Relaxed structures from a DFT study of N on O's site in ZrO2 (P42/nmc)

They can include metastable forms and reference structures, such as a clean host or a free molecule. Learned potentials proposed many of the starting structures, and made any amorphous part.

A periodic cell (NO39Zr20, charge +2, atomic moments summing to 0.7 μB), relaxed in r2SCAN with forces of up to 0.20 eV/Å left:
60
Lattice="3.6008 7.2017 -5.2272 3.6008 7.2017 5.2272 7.2017 -3.6008 -5.2272" pbc="T T T"
O 9.852 2.699 -8.059
O 8.081 4.59 -7.645
Zr 6.315 4.5 -6.544
Zr 9.903 4.518 -6.539
O 6.302 2.701 -5.516
O 9.932 2.667 -5.491
O 6.379 6.28 -5.468
O 9.963 6.335 -5.514
O 13.498 9.938 -5.434
O 8.105 0.918 -5.017
O 4.497 4.483 -5.017
O 8.163 4.494 -5.038
O 8.147 8.087 -5.035
O 11.715 8.164 -5.038
Zr 11.687 6.393 -4.021
Zr 8.156 -0.797 -3.874
Zr 4.465 2.656 -3.942
Zr 8.137 2.745 -3.941
Zr 4.444 6.197 -3.875
Zr 8.073 6.264 -3.931
Zr 8.109 9.868 -3.934
Zr 11.694 9.935 -3.935
O 6.354 -0.88 -2.881
O 2.616 2.462 -2.865
O 6.301 2.7 -2.929
O 9.986 2.936 -2.863
O 9.954 6.076 -2.885
O 6.247 6.281 -2.881
O 9.902 9.901 -2.88
O 6.351 9.904 -2.833
O 4.653 0.897 -2.467
O 7.951 4.507 -2.465
O 8.215 0.994 -2.414
O 4.389 4.407 -2.414
O 8.123 8.014 -2.418
O 11.672 8.04 -2.423
O 8.134 11.765 -2.424
O 4.5 8.103 -2.34
Zr 6.429 0.929 -1.354
Zr 6.173 4.473 -1.354
Zr 3.013 0.875 -1.309
Zr 2.613 4.469 -1.291
Zr 9.59 4.528 -1.308
Zr 6.301 8.088 -1.313
Zr 9.89 8.106 -1.317
Zr 6.391 11.736 -1.291
O 6.303 2.701 -0.289
O 6.244 6.268 -0.286
O 6.274 9.937 -0.265
O 2.708 2.666 -0.207
O 9.828 6.323 -0.24
O 4.489 4.439 0.189
O 8.057 4.516 0.193
O 8.04 8.108 0.188
N 0.901 0.9 0.265
O 4.502 8.101 0.375
Zr 4.516 6.208 1.206
Zr 8.128 6.338 1.295
O 6.249 6.527 2.344
O 4.501 8.103 4.119
